Calculated properties

Q: What does r²SCAN give for alpha-dicobalt silicide?
A: The magnetic moment is 0.5 Bohr magnetons per atom.

Task: estimate the LAK result for olivine lithium iron(II) phosphate (biaxially strained by -0.5% in the (001) plane).
Answer: magnetic moment 0.6 Bohr magnetons per atom
Experiment gives unstrained LiFePO4 (orthorhombic olivine, Pnma) a saturation moment per atom of 0.6286 μB (single crystal, in a saturating field, 5 K, pulsed-field magnetization).

Q: What does PBE+U give for A-site-ordered perovskite Cu3Mn4BiO12?
A: The magnetic moment is 0.8 Bohr magnetons per atom.

Q: What does LDA give for a 2D sheet of CoTiO2Br2?
A: The magnetic moment is 0.5 Bohr magnetons per atom.